Compound  Space group  Case  measured  Theory  Remark  Result
KGdTe2  R-3m  +1.5% uniaxial strain along [1-100]  -  r²SCAN  -  net magnetic moment 1.75 μB per atom
1T-tantalum ditelluride  P-3m1  -  -  OFR2  doubtful: it includes the strain energy of another functional's geometry  formation energy -0.36 eV per atom
ordered Al0.75Ga0.25  Pm-3m  -  -  MACE-MPA-0 (machine-learned potential)  -  shear modulus (Hill average) 20.30 GPa; Young's modulus (Hill average) 55.97 GPa; elastic constant C11 101.8 GPa; elastic constant C12 64.62 GPa; elastic constant C44 21.53 GPa; Poisson's ratio (Hill average) 0.379
ordered Cd0.6Mg0.4S0.6Te0.4  I-4m2  -  -  GGA-PBEsol  -  mean electron effective mass 0.14 electron masses
dicobalt boride  I4/mcm  +1.2% (001) biaxial strain  unstrained Co2B (I4/mcm): band gap 0 eV (a metal, no gap)  HSE  -  calculated band gap 0.00 eV
ruthenium gallium oxide (RuGaO3)  R-3  -  -  HSE  -  largest spin moment on one atom 0.889 μB
strontium uranium cobalt oxide (Sr2UCoO6)  Fm-3m  -  -  PBEsol+U  -  volume 13.7 Å³ per atom
ordered Mg0.5Hg0.5S0.75Se0.25  Cmm2  -  -  HSE  -  calculated smallest direct gap 1.861 eV; hole mass (harmonic mean over directions) 0.406 m_e
SSe7Sn3Ti  P3m1  -  -  r2SCAN+D3(BJ)  -  lattice constant a 3.743 Å; lattice constant c 24.58 Å; density 5.507 g/cm³; mean distance to the nearest neighbour 2.649 Å
Mo3NP  Cmcm  -  -  HSE  -  density of states within about 0.2 eV of the Fermi level 0.560 states/eV per atom
Ni3Cu7  C2/m  -  -  EAM (force field)  -  shear modulus (Hill average) 58.21 GPa; Young's modulus (Hill average) 154.7 GPa; Poisson's ratio (Hill average) 0.329; longitudinal speed of sound in a polycrystal 5.093 km/s; transverse speed of sound in a polycrystal 2.572 km/s; elastic Debye temperature 378.0 K
sodium aluminum hydride (Na2AlH5)  P4/mmm  +2.4% (110) biaxial strain  -  r²SCAN  -  mean electron effective mass 0.45 electron masses
intermetallic CaAuGa3  I4mm  -  -  GGA-PBEsol  -  lowest optical phonon at the zone centre (negative if imaginary) 66.80 cm⁻¹
intermetallic LaNiBi2  P4/nmm  in the unit cell of LaNiSb2  -  DFT-LDA  -  density of states within about 0.2 eV of the Fermi level 0.669 states/eV per atom
intermetallic IrCoAl2  P4/mmm  -  -  r2SCAN+SOC  -  net magnetic moment 0.10 μB per atom
cadmium hafnium oxide (Cd2Hf3O8)  C2/m  -  -  HSE  -  calculated band gap 4.71 eV
copper cadmium gallium sulfide (CuCd2GaS4)  I-42m  -  -  r²SCAN  -  volume 21.9 Å³ per atom
delafossite PdCoO2  R-3m  -  -  PBEsol+DMFT  -  largest lasting moment of a d shell in the paramagnet 0.060 μB; largest instantaneous moment of a d shell 1.032 μB; mass enhancement of the quasiparticles 1.227
intermetallic MnMoRh2  P4/mmm  -  -  GGA-PBEsol  not the ground state  lowest optical phonon at the zone centre (negative if imaginary) 53.73 cm⁻¹
Fe4Si3Ge3  C222  +1.5% uniaxial strain along [001], other dimensions held  -  HSE  -  calculated band gap 0.78 eV
NiAs-type aluminum arsenide  -  -  AlAs (F-43m): volume 22.67 Å³/atom (diffraction)  r²SCAN  -  volume 18.1 Å³ per atom
CrGa  Fd-3m  -  -  SevenNet-0 (machine-learned potential)  -  formation energy 0.11 eV per atom
rhenium  P63/mmc  -  -  DFT-LDA  -  density of states within about 0.2 eV of the Fermi level 0.711 states/eV per atom; mean Fermi velocity 5.410 10⁵ m/s
LuInSc2Tl4Se8  C2/m  at 2 GPa  -  r²SCAN  -  calculated band gap 0.00 eV
karrooite (magnesium dititanate)  Cmcm  -0.8% (010) biaxial strain  unstrained MgTi2O5 (Cmcm): volume 11.37 Å³/atom (diffraction)  GGA-PBEsol  -  volume 11.2 Å³ per atom
Hg2PbSSe2  Cmc21  -  -  GGA-PBEsol  -  volume 30.5 Å³ per atom
Heusler Co2SnTi  -  +1.5% (110) biaxial strain  unstrained Co2SnTi (Fm-3m): volume 13.96 Å³/atom (diffraction)  DFT-LDA  doubtful  volume 13.4 Å³ per atom
AlB2-type CrB2  P6/mmm  -1% uniaxial strain along [0001]  CrB2 (P6/mmm): ordered moment 0.5 μB (for Cr, in a cycloidal order, by neutron scattering, on a very thin sample)  rVV10  -  density of states within about 0.4 eV of the Fermi level 0.694 states/eV per atom; largest spin moment on one atom 1.329 μB; energy relative to the unstrained cell 0.765 meV/atom; uniaxial stress, positive in tension -3.260 GPa
Br6PdTe2  P-1  P = 8 GPa  -  r2SCAN+D3(BJ)  -  calculated smallest direct gap 1.204 eV
intermetallic LaErNi4Ga2  P-6m2  -  -  PET-OMat-S (machine-learned potential)  without LO-TO splitting  highest zone-center phonon frequency 239 cm⁻¹
Li2ZnBr2I2  P1  +2% uniaxial strain along [010], other dimensions held  -  r²SCAN  -  energy relative to the unstrained cell 0.773 meV/atom; uniaxial stress, positive in tension 0.392 GPa
AsSU  I4/mmm  -  AsSU (P4/nmm): saturation moment per atom 0.39 μB (4.2 K, spontaneous moment from easy-axis magnetisation)  N12  -  net magnetic moment 0.75 μB per atom